According to MACE-MPA-0 (machine-learned potential), Ba2 Zn3 (R3̄m) has an atomic volume of 34 Å³ per atom. At the r2SCAN level, Au1 Cl4 K1 (P2₁/c) ([010] axis strained uniaxially by +1.6%) shows an atomic volume of 28 Å³ per atom. In experiments on unstrained Au1 Cl4 K1 (P21/c), the volume is 27.61 Å³/atom (diffraction). According to PBEsol, Cl3 Ge1 Rb1 (R3̄) (remark: doubtful: two programs disagree under PBEsol) has an atomic volume of 34 Å³ per atom. When Cl3 Ge1 Rb1 (P21/m) is measured, the volume is 30.86 Å³/atom (diffraction). At the SevenNet-0 (machine-learned potential) level, Co2 Hf1 In2 Ir2 Zr1 (P4̄m2) ((001)-plane biaxial strain: -0.8%) shows an atomic volume of 17 Å³ per atom. At the LDA level, O2 S1 (Fm3̄m) shows an atomic volume of 9 Å³ per atom. Experimentally, O2 S1 (Aea2) has a volume of 18.45 Å³/atom (143 K, diffraction). According to PBEsol, Bi2S3 (R-3m) has an atomic volume of 23 Å³ per atom. In experiments on Bi2S3 (Pnma), the volume is 24.91 Å³/atom (diffraction). At the PBEsol level, ordered AlSb₀.₈₇₅As₀.₁₂₅ (Fmm2) shows an atomic volume of 28 Å³ per atom. At the MACE-MPA-0 (machine-learned potential) level, ordered Nb₃Mo₀.₂₅W₀.₇₅ (I4/mmm) ((001)-plane biaxial strain: +1%) shows an atomic volume of 18 Å³ per atom. At the PBEsol level, As2 O6 Ra1 (P3̄1m) shows an atomic volume of 14 Å³ per atom. At the r2SCAN level, Al6 Ni1 Ti1 (C2/m) (under 2.5 GPa pressure) shows an atomic volume of 14 Å³ per atom. At the r2SCAN level, Nb1 Pd8 Ti1 (P4/m) (under 6 GPa pressure) shows an atomic volume of 15 Å³ per atom. At the HSE06 level, La2 Nb2 O9 Sr1 (I4/mmm) shows an atomic volume of 14 Å³ per atom. According to PBEsol, Se3 Ta2 (P2₁/m) ((100)-plane biaxial strain: +0.75%) has an atomic volume of 20 Å³ per atom. According to MACE-MPA-0 (machine-learned potential), Sc3S (Cmcm) (-1.5% uniaxial strain along [010]) has an atomic volume of 20 Å³ per atom. At the PET-MAD-S 1.6 (machine-learned potential) level, ordered Ge₁.₅Si₁.₅C (Pm) ((001)-plane biaxial strain: +0.5%) shows an atomic volume of 16 Å³ per atom. At the PET-MAD-S 1.6 (machine-learned potential) level, As1 At3 P2 Sr6 (C2/m) shows an atomic volume of 37 Å³ per atom. According to PBEsol, ordered Pd₄Se₀.₅S₀.₅ (P4̄) ([100] axis strained uniaxially by -1.6%) has an atomic volume of 15 Å³ per atom. According to MACE-MPA-0+D3(BJ) (machine-learned potential), LiTlO (Pmmn) has an atomic volume of 18 Å³ per atom. According to rev-vdW-DF2, Cl1 Ru1 Te1 (P1̄) (P1̄-type order, 62% pairs of dissimilar atoms) has an atomic volume of 23 Å³ per atom. At the r2SCAN level, Cr1 Ni1 W1 (Imma) ((010)-plane biaxial strain: -1%) shows an atomic volume of 12 Å³ per atom. According to MACE-MPA-0 (machine-learned potential), As1 S1 Sc4 Se1 Te1 (Imma) (Imma-type order, 100% pairs of dissimilar atoms) has an atomic volume of 21 Å³ per atom. At the r2SCAN level, K1 Te6 U2 (Immm) shows an atomic volume of 35 Å³ per atom. At the EAM (force field) level, Ta5 W3 (R32) ([0001] axis strained uniaxially by -1%) shows an atomic volume of 17 Å³ per atom. According to PBEsol, Mg2Cd3Hg3Se2Te6 (P1) has an atomic volume of 33 Å³ per atom. At the PET-OMat-S (machine-learned potential) level, Mg2 Ni2 Si3 (C2/m) shows an atomic volume of 14 Å³ per atom. According to PET-OMAD-S (machine-learned potential), Co6 W7 (R3̄m) ((101̄0)-plane biaxial strain: +2.4%) has an atomic volume of 13 Å³ per atom. According to r2SCAN, Ge1 Li1 Na1 O6 Te1 (R3) ((0001)-plane biaxial strain: +1%) has an atomic volume of 12 Å³ per atom. According to r2SCAN, Ba2 La1 O6 Ta1 (R3̄) ((112̄0)-plane biaxial strain: -1.5%) has an atomic volume of 16 Å³ per atom. According to r2SCAN+D3(BJ), Au2 Bi2 O2 S1 Se1 (P4mm) has an atomic volume of 18 Å³ per atom. At the r2SCAN+D4 level, C2H5Cl (P21/c) (at 1 GPa) shows an atomic volume of 9 Å³ per atom. Experiment gives C2H5Cl (P21/c) at ambient pressure a volume of 11.05 Å³/atom (120 K, diffraction). At the r2SCAN level, Hg2Mn2STe3 (Pmmm) shows an atomic volume of 25 Å³ per atom. According to SevenNet-0 (machine-learned potential), La4 N4 Ni1 Pd1 (Cmmm) has an atomic volume of 18 Å³ per atom.